1. Ge5Si (space group P-3m1, No. 164), (0001) plane strained biaxially by -1%: r2SCAN calculated smallest direct gap 0.369 eV
2. CdI2-type hafnium(IV) selenide: HSE06 calculated smallest direct gap 2.174 eV [experiment: smallest direct gap 2.02 eV (1T, reflectivity)]
3. Sn3S4Se2, sheet, +1.5% biaxial strain in its plane: PBEsol calculated smallest direct gap 1.060 eV
4. As2O5 (arsenic anhydride) (space group Fdd2, No. 43), at the lattice parameters of P2O5: PBE calculated smallest direct gap 2.145 eV